Computed values

Y4As3S (#139)
functional: DFT-r2SCAN
net magnetic moment: 0.00 μB/atom

VMnNaO4 (#62)
functional: r2SCAN+rVV10
volume: 12.0 Å³/atom
measured: volume 12.49 Å³/atom (293 K, diffraction)

HgP2 (P63/mmc)
functional: optB86b-vdW
net magnetic moment: 0.00 μB/atom

VTlO3 (#57)
functional: r2SCAN+rVV10
bulk modulus: 41 GPa